Comparing methods with experiment: Debye temperature

hcp Na. In the lab it is 159 K (hcp, calorimetric). Calculations give 197.1 K with PBE, 165 K with r2SCAN, 169.3 K with PBEsol, 163.3 K with PET-OMAD-S (machine-learned potential) and 176.9 K with LDA.

δ-YH2 (Fm-3m). In the lab it is 537 K. Calculations give 550.5 K with MACE-MPA-0 (machine-learned potential), 510.7 K with LDA, 506.6 K with PBEsol, 481.9 K with PET-MAD-S 1.6 (machine-learned potential) and 529.3 K with r2SCAN.

α-TeO2 (P41212). In the lab it is 232 K (calorimetric, specific heat down to 0.06 K) and 235 K (single crystal, from elastic constants, resonant ultrasound elastic constants to 10 K). Calculations give 250 K with r2SCAN.

AgCuVO4 (Pnma). Experiment gives 342 K (orthorhombic, powder, calorimetric, relaxation calorimetry). Calculations give 352 K with r2SCAN.

ThIr (Cmcm). In the lab it is 177 K (from the heat capacity) and 176.6 K (orthorhombic, calorimetric, relaxation calorimetry). Calculations give 141 K with r2SCAN, 169.3 K with PET-OMat-S (machine-learned potential) and 149.3 K with PBEsol.

Ru2TiGe (Fm-3m). Measurements give 487 K (polycrystal, calorimetric, low-temperature heat capacity). Calculations give 499.6 K with PBEsol, 509.4 K with r2SCAN, 512 K with r2SCAN, from the elastic constants and 497.3 K with PET-OMAD-S (machine-learned potential).

YNi5 (P6/mmm). In the lab it is 449.8 K (Haucke compound, polycrystal, calorimetric, low-temperature calorimetry). Calculations give 440 K with r2SCAN.

hcp Y. Experiment gives 214 K (approximate value), 256 K (hexagonal, low-temperature value) and 219 K (hcp, 298 K, diffraction, X-ray Debye-Waller factors). Calculations give 249.6 K with PBEsol, 272 K with HSE06, 242 K with LDA, 244.6 K with r2SCAN and 246.7 K with PBE.